r²SCAN+rVV10 run on AgC6N5H4 (P-1, No. 2) finished: calculated density = 2.56 g/cc, signed distance to the hull of all other phases (positive above) = 303 meV per atom, atomisation energy per atom = 5.02 eV atom⁻¹
r2SCAN run on Ca7Hf12SnO32 (Cm, No. 8) finished: bulk modulus B_0 = 121 GPa
DD-r²SCANH run on CaMgS2 (R-3m) finished: calculated E_g = 4.50 eV
HSE06 run on FeTiTaO6 (P42nm, No. 102) finished: calculated direct band gap = 3.48 eV
r2SCAN run on Ca4ZrTi3Ge4O20 (P-1, No. 2) finished: calculated density = 4.23 g/cc, signed distance to the hull of all other phases (positive above) = 5 meV per atom, atomisation energy per atom = 6.03 eV atom⁻¹
r²SCAN+rVV10 run on Zn5Se4S (R3m, No. 160) finished: mean atomic volume = 21.8 Å³/atom
r²SCAN+rVV10 run on AgIn32As7P24 (Cmm2, No. 35) finished: bulk modulus B_0 = 65 GPa
r2SCAN run on Fe2AlB2 (Cmmm, No. 65) finished: largest atomic magnetic moment = 1.56 μB, μ_0M = 0.77 T, modulus of the electron spin polarization P(E_F) = 77 %, ferromagnetic stabilization energy relative to the lowest competing magnetic order = 15 meV per magnetic atom [experiment: ordered moment = 1.3 μB (for Fe, 8 K, neutron powder diffraction), saturation moment per atom = 0.5 μB (orthorhombic AlFe2B2 type, powder, SQUID magnetometry)]